{"formula": "GeSi7", "sg": "R-3m", "xc": "vdW-DF3-opt2", "density of states within about 0.2 eV of the Fermi level [states/eV per atom]": 0.455}
{"formula": "C6H18Br2N2Pd", "sg": "C2/m", "case": "in the unit cell of C6H18Cl2N2Pd", "xc": "hybrid DFT (HSE06)", "theoretical band gap [eV]": 3.52}
{"formula": "CH3SiNO", "sg": "Pnma", "xc": "GW (G0W0@HSE06)", "theoretical smallest direct gap [eV]": 9.216}
{"formula": "CoPt3", "sg": "C2/m", "case": "spins parallel", "xc": "DFT-PBEsol", "net moment [μB per atom]": 0.69, "experimental value": "Co0.25Pt0.75 (Pm-3m): saturation moment per atom = 0.7 μB"}
{"formula": "PbMg2SeTe2", "sg": "Cm", "case": "on the lattice of PbCd2SeTe2", "xc": "DFT (r2SCAN)", "mean electron mass [electron masses]": 0.67}
{"formula": "Fe4Sb4Se3S", "sg": "P1", "case": "at 20 GPa", "xc": "hybrid DFT (HSE06)", "theoretical band gap [eV]": 1.32}
{"formula": "Sn2Cr", "sg": "P6_222", "case": "(0001) in-plane biaxial strain of -0.75%", "xc": "DFT (r2SCAN)", "remark": "doubtful", "energy relative to the unstrained cell [meV/atom]": 0.988, "mean in-plane stress, positive in tension [GPa]": -0.912}
{"formula": "Al4Te3Se3", "sg": "Cm", "xc": "DSH", "theoretical smallest direct gap [eV]": 3.504}